Calculations on LaNb3O9 (P-3c1) with r²SCAN yield a V/N of 13.9 Å^3/atom.

Calculations on Sc3Ti2N5 (R-3m) with r²SCAN yield a V/N of 10.5 Å^3/atom.

With r²SCAN, we obtain for Er4Rh3Pt9 (Pm-3m) a V/N of 16.6 Å^3/atom.

With r²SCAN, we obtain for Ba3Zr2O7 (I4/mmm) a V/N of 16.1 Å^3/atom.

With HSE06, we obtain for inverse spinel Mg2SnO4 (Imma) a V/N of 11.5 Å^3/atom.

With r²SCAN, we obtain for PdInSn (F-43m) a V/N of 22.1 Å^3/atom.

As measured, SiO2 (P3221) has a volume of 12.55 Å³/atom (diffraction). Calculations on quartz (SiO2) (P3_221) with PBEsol yield a V/N of 12.8 Å^3/atom.

With r²SCAN, we obtain for RbSc2Hf4B10O2 (P3m1) a V/N of 10.9 Å^3/atom.

With r²SCAN, we obtain for Sr3SnNb8O24 (P1) a V/N of 13.3 Å^3/atom.

With r²SCAN, we obtain for Nd2LuPt2 (R-3) a V/N of 25.2 Å^3/atom.

With r²SCAN, we obtain for NaCa3Mn6O16 (Cm) a V/N of 11.4 Å^3/atom.

Calculations on Al7RuSi16O42(O2)3 (P1) with r2SCAN+rVV10 yield a V/N of 11.9 Å^3/atom.

With r2SCAN+rVV10, we obtain for La3Au3Sb4 (I-43d) a V/N of 26.2 Å^3/atom.

Calculations on NaPb12WS14 (R-3) with r2SCAN+rVV10 yield a V/N of 25.3 Å^3/atom.

Calculations on Sc8C5F3 (P-4m2) with PBEsol yield a V/N of 12.4 Å^3/atom.

With PBEsol, we obtain for MgGaAsSe (Pmn21) a V/N of 24.5 Å^3/atom.

Calculations on K3MoO5 (P4/nmm) with r2SCAN+U yield a V/N of 20.3 Å^3/atom.

Calculations on HfTa2Ga4 (I4/mmm) with r²SCAN yield a V/N of 16.8 Å^3/atom.

Calculations on Ba4Sr5Cd3Mo4O24 (P-1) with r²SCAN yield a V/N of 14.4 Å^3/atom.

Calculations on Bi23MoAs8Te24 (Cm) with r2SCAN+rVV10 yield a V/N of 33.3 Å^3/atom.

Calculations on PbTiO4 (Cmmm) with r2SCAN+rVV10 yield a V/N of 12.1 Å^3/atom.

Calculations on Mg31SnTe24S8 (Cm) with HSEsol yield a V/N of 30.4 Å^3/atom.

With r2SCAN+U, we obtain for Cu2Ti5O12 (P21/c) a V/N of 10.3 Å^3/atom.

Calculations on MnSnSb2 (I-42d) with HSE06+D3 yield a V/N of 31.8 Å^3/atom.

With r²SCAN, we obtain for Zr5CN4 (Cmcm) a V/N of 12.3 Å^3/atom.

Calculations on NiZr2Te4 (Pm) with r²SCAN yield a V/N of 29.5 Å^3/atom.

With r²SCAN, we obtain for Pd3B2 (R-3c) a V/N of 11.9 Å^3/atom.

Calculations on V2S3 (P6_322) with r²SCAN yield a V/N of 16.2 Å^3/atom.

With r²SCAN, we obtain for Ba6ZnAl9 (P3m1) a V/N of 29.3 Å^3/atom.

With r2SCAN+rVV10, we obtain for Zn4Be3H4Te5 (C2) a V/N of 19.7 Å^3/atom.

With r2SCAN+U, we obtain for Rb2AgFeF6 (Fm-3m) a V/N of 16.3 Å^3/atom.

With r²SCAN, we obtain for Zr6In3C4 (P6_3/mmc) a V/N of 17.3 Å^3/atom.